Computed values

We ran MACE-MPA-0 (machine-learned potential) on monoclinic NiPd$_{2}$PtSi$_{4}$ (space group Pm) and found that its mean atomic volume is 14.3 Å³/atom. Measurements on GeO4Zr (I41/a) find a volume of 10.41 Å³/atom (diffraction). When orthorhombic GeO$_{4}$Zr (space group P2$_{1}$2$_{1}$2) is calculated with rigid-ion Morse (force field), the mean atomic volume is 11.0 Å³/atom. When trigonal Cd$_{2}$SeTe (space group P3m1) (under 8 GPa pressure) is calculated with PBEsol, the mean atomic volume is 27.7 Å³/atom. We ran GFN1-xTB (tight binding) on Ga2Al2P3As (space group Amm2) and found that its mean atomic volume is 22.0 Å³/atom.